First-principles data

B_Ge in Ag2MgGeSe4 (I-4, No. 82) was studied in the study of a defect (r²SCAN+rVV10, against HSE06's band edges), where its defect formation energy at mid-gap under the most favorable growth conditions equals 0.68 eV. Within DFT-HSE06, Ag3AsSe3 (R3c, No. 161) is found to have a theoretical band-gap energy of 1.33 eV. Within DFT-HSE06, K2BeSe2 (Ibam, No. 72) is found to have a theoretical band-gap energy of 3.67 eV. Within DFT-r2SCAN, KSi2N3 (Cmc21) is found to have a theoretical band-gap energy of 4.27 eV. Within r²SCAN+rVV10, LuBiTe3 (R3m) is found to have a net magnetization of 0.00 Bohr magnetons per atom. Within DFT-r2SCAN, HfZnGe2 (P4/nmm, No. 129) is found to have a theoretical density of 9.56 g/cm3, an energy relative to competing phases of 6 meV atom⁻¹, an energy of cohesion of 4.25 eV per atom and an electronic density of states at the Fermi level N(E_F) of 0.15 per eV per atom. Y5Zr3N8 (R-3m) was studied in DFT-r2SCAN, where its formation energy per atom equals -1.97 eV per atom. zinc-blende GaSb was studied in DFT-HSE06, where its theoretical band-gap energy equals 0.75 eV. As measured, it has a band gap of 0.72 eV (zinc blende, 300 K, optical absorption). Within rev-vdW-DF2, 2H-WS2 (P63/mmc, No. 194) is found to have a formation energy per atom of -0.89 eV per atom. In the lab, it shows a formation enthalpy of -62 kcal/mol (298 K). Pb3(BO3)2 (P-1, No. 2) was studied in G0W0@r²SCAN (with r²SCAN's spin-orbit coupling added), where its theoretical minimum direct band gap (G0W0+SOC) equals 3.83 eV and its theoretical minimum direct gap minus fundamental gap from G0W0 with spin-orbit coupling equals 0.12 eV. The (0001) surface of LaPd2In (P63/mmc) was studied in DFT-r2SCAN, where its surface energy σ equals 1.09 J m-2. Within DFT-r2SCAN, the (40-1) face of Pd8InSb2 (C2/m, No. 12) is found to have a workfunction of 4.65 eV. Sc2Ti2O7 (C2/m, No. 12) was studied in DD-RSH-CAM, where its theoretical difference between the lowest direct and fundamental band gaps (E_dir − E_g) in DD-RSH-CAM equals 0.11 eV. Within DFT-r2SCAN, M'-type DyTaO4 is found to have an average volume per atom of 12.2 Å³ per atom. In experiments on it, the volume is 12.36 Å³/atom (diffraction). Within r²SCAN+rVV10, the (113) face of ZrPt6Sn (P4/mmm, No. 123) is found to have a surface energy σ of 2.10 J m-2. Within DFT-r2SCAN, the (001) face of Ca2PdIn3 (Cm, No. 8) is found to have a surface energy σ of 0.72 J m-2. Within DFT-r2SCAN, Y2Zn7Al (P4mm, No. 99) is found to have a theoretical density of 6.15 g/cm3, an energy relative to competing phases of 21 meV atom⁻¹, an energy of cohesion of 2.59 eV per atom and an electronic density of states at the Fermi level N(E_F) of 0.44 per eV per atom. Within DFT-r2SCAN, Ti2BN (Cmcm) is found to have a theoretical density of 4.96 g/cm3, an energy relative to competing phases of 19 meV atom⁻¹, an energy of cohesion of 6.52 eV per atom and an electronic density of states at the Fermi level N(E_F) of 0.34 per eV per atom. Within r²SCAN+U, Pb5Ti5O14 (P1) is found to have a net magnetization of 0.00 Bohr magnetons per atom. BiNbO4 (Pbcn, No. 60) was studied in r²SCAN+rVV10, where its formation energy per atom equals -2.33 eV per atom. H_i in ordered GaSb0.125As0.875 (F-43m, No. 216) was studied in r²SCAN, against HSE06's band edges, where its donor depth below E_c equals 0.26 eV, its min(E_T − E_V, E_C − E_T) for the deepest defect level equals 0.26 eV, its acceptor energy level E_A measured from the top of the valence band equals 0.65 eV and its E_f(H_i⁺, E_F = E_VBM) equals 1.54 eV. In3AsS2 (Immm, No. 71) was studied in r²SCANh, where its net magnetization equals 0.00 Bohr magnetons per atom. Zn8InTi7F48 (R-3, No. 148) was studied in r²SCAN0 (remark: the magnetic order is undecided), where its site magnetic moment (max.) equals 0.09 μ_B and its magnetic polarization J equals 0.01 T. PtCu2Zn (P4/mmm, No. 123) was studied in DFT-r2SCAN, where its theoretical band-gap energy equals 0.00 eV.